LiAgIn2S4 (I-4) by GGA-PBEsol -> bulk modulus K 49 GPa
Hf4N7NbZr2 (C2/m), +3% [001] uniaxial strain, lateral dimensions fixed by GGA-PBE -> ⟨dNN⟩ 2.250 Å, shortest bond length from Zr to its first coordination sphere 2.278 Å, distance from zirconium to the furthest atom in its first coordination sphere 2.387 Å
AlGa2P3 (P3m1) by GGA-PBEsol -> Hill shear modulus 50.38 GPa, Hill Young's modulus EH 126.3 GPa, C11 161.8 GPa, C12 52.11 GPa, C13 42.33 GPa
Pt by GGA-PBE -> average DOS within approximately ±0.2 eV of the Fermi level 1.865 states/eV per atom, average vF 4.140 10⁵ m/s, Hill shear modulus 54.36 GPa, Hill Young's modulus EH 152.2 GPa, C11 312.5 GPa, C12 223.7 GPa [lab value: shear modulus = 64 GPa (approximate, sample dependent), Young's modulus = 165 GPa (fcc, 298 K, annealed), C11 = 346.7 GPa (single crystal, 300 K), C12 = 245.8 GPa (single crystal, 300 K, inelastic X-ray scattering)]
cubic perovskite AlO3Y (Pm-3m) by r²SCAN -> volume 10.0 Å^3/atom [lab value: AlO3Y (P63/mmc): volume = 12.34 Å³/atom (diffraction)]
Br4CdMg, two-dimensional (2D) nanosheet by PBE0 -> calculated lowest direct bandgap 5.554 eV
Cu2NiSn (Pm), -1% [100] uniaxial strain by GGA-PBE -> volume 14.2 Å^3/atom [lab value: unstrained Cu2NiSn (Fm-3m): volume = 13.26 Å³/atom (diffraction)]
S3SeW2, two-dimensional (2D) nanosheet, uniaxially strained in-plane by +1%, normal to a shortest lattice vector by GGA-PBEsol (remark: doubtful) -> conduction band minimum below the vacuum level 3.59 eV
AsMoP (Cm) by r²SCAN -> calculated bandgap 0.00 eV
AlInNSb (Pmm2) by GGA-PBE -> calculated bandgap 0.00 eV
CdIr3N (Pm-3m) by PW91 -> calculated bandgap 0.00 eV
Br3Ca2PSn (P4/mmm), +1.5% [100] uniaxial strain by GGA-PBEsol -> volume 28.9 Å^3/atom